crystal	symmetry	system	method	remark	average volume per atom [Å3/atom]	expt.
tetragonal Nb2VPt	P42/mmc	spins alternating (001) planes	HSEsol	-	16.0	-
orthorhombic Nb3B4	Immm	-	GGA-PBEsol	-	10.3	volume = 10.97 Å³/atom (diffraction)
trigonal Nb2CSe2	P-3m1	-	r²SCAN+D3(BJ)	-	17.2	-
BAsH5Br	Cmc21	-	r²SCAN+D3(BJ)	-	14.6	-
trigonal Mg3Zn3S2Se4	P3m1	at 1 GPa	PET-OMat-S+D3(BJ) (machine-learned potential)	-	22.7	-
tetragonal Mn2RuAuSb2	P-4m2	+3% uniaxial strain along [110]	PET-OMat-S (machine-learned potential)	-	20.4	-
L12 Pt3Sn	Pm-3m	-	PET-MAD-S 1.6 (machine-learned potential)	-	16.2	volume = 16.00 Å³/atom (diffraction)
CoNi4Ag3	P4mm	+1.5% biaxial strain in the (100) plane	GGA-PBEsol	-	12.9	-
trigonal FeCu3C6N6	P-31m	-	GGA-PBEsol	doubtful	16.1	-
rhombohedral ordered ZnS0.5Se0.5	R3m	at 4.5 GPa	Stillinger-Weber (force field)	-	20.4	-
tetragonal Pt5Ag	P4/mmm	-0.8% biaxial strain in the (100) plane	MACE-MPA-0 (machine-learned potential)	-	15.9	-
Nb3NiO8	Cm	-	r²SCAN+rVV10	-	13.0	-
Mg2SnSiN4	I-4	+2% uniaxial strain along [001]	GGA-PBEsol	-	12.3	-
Hf2Ni2Au	P4/mbm	-2% biaxial strain in the (100) plane	SG4	-	15.2	-
tetragonal LaNi2S4	I41/a	spins alternating (001) planes	GGA-PBEsol	-	18.5	-
C4H12Si	Pnma	at 2 GPa	rVV10	-	7.8	-
Nb2Os3Sn2	R3m	-3% uniaxial strain along [0001]	GGA-PBEsol	-	17.3	-
cubic Co4N	Pm-3m	-	WC	-	10.0	-
Ti3C2Si	P63/mmc	+1% biaxial strain in the (10-10) plane	r²SCAN	-	12.2	unstrained Ti3C2Si (P63/mmc): volume = 11.89 Å³/atom (diffraction)
Ni5CuIn2	R-3m	-	GGA-PBEsol	-	12.6	-
monoclinic ScBN2	C2/m	+2% uniaxial strain along [100]	r²SCAN	-	9.3	-
monoclinic Ti3Co2Ni	C2/c	-1.5% uniaxial strain along [001]	MACE-MPA-0 (machine-learned potential)	-	13.5	-
tetragonal LuCoGe3	I4mm	-	HSE	-	17.0	-
triclinic Be2ZnCd2SSe4	P1	Cm order with 42% unlike pairs	HSE	-	21.9	-